DFT results

Compound; Space group; Case; Theory; Remark; Result; experimental value
ScSe₂; P1̄, No. 2; nanosheet, 3-layer-thick film; vdW-DF3-opt2; -; electron affinity (EA) 4.9 eV; -
MnAl₃; Fmmm, No. 69; -; HSE06; doubtful; bulk elastic modulus 74 GPa; -
Ni₂SnSb; Pmmn, No. 59; Sb-site Al (Al_Sb), 1-in-8 replacement; PET-OMat-S (machine-learned potential); -; substitution energy E_sub 0.0 eV; -
ordered Sn₁.₅Ge₀.₅SiN₄; R3m, No. 160; N-site C (C_N) (next to 2 Si and 2 Sn), 1-in-16 replacement; PET-OMAD-S (machine-learned potential); -; substitution energy E_sub 3.1 eV; -
(110)-oriented MoGeO₄ surface; I4₁md, No. 109; d_slab = 4.5 Å; LDA; -; maximum local spin moment 0.000 Bohr magnetons; -
CuAuSn8; C222; -; PBEsol; -; V/N 24 Å³ per atom; -
Pd₃NiSi₃Ge; Pm, No. 6; -; optB88-vdW; doubtful: it includes the strain energy of another functional's geometry; mixing energy relative to Pd₃NiGe₄ and Pd₃NiSi₄ in the Pm structure 3.528 meV/atom; -
(001)-oriented ScSbO₄ surface; P2₁/c, No. 14; d_slab = 5.3 Å; HISS; -; theoretical bandgap energy 4.9 eV; -
GdP₅; P2₁/m, No. 11; -; PBEsol; -; V/N 20 Å³ per atom; volume = 20.33 Å³/atom (diffraction)
tetragonal strontium hafnate; -; -; HSE06; -; "theoretical largest Eg near the Fermi energy 5.638 eV; theoretical HOMO-LUMO gap 5.638 eV"; SrHfO3 (cubic perovskite, Pm-3m): band gap = 6.1 eV
SrPdGa2Si; C2; -; r2SCAN; -; "DOS within ~0.4 eV of EF 0.313 states/eV per atom; arithmetic mean of the Voigt and Reuss shear moduli 38.64 GPa; E_VRH 99.97 GPa; Poisson's ratio (Voigt–Reuss–Hill average) 0.294; aggregate compressional wave velocity VP 4.619 km/s; isotropic aggregate VS 2.497 km/s"; -
Al5P3As2; C2; neutral As vacancy, 30-atom cell, from the pure elements; r2SCAN; -; formation energy 4.6 eV; -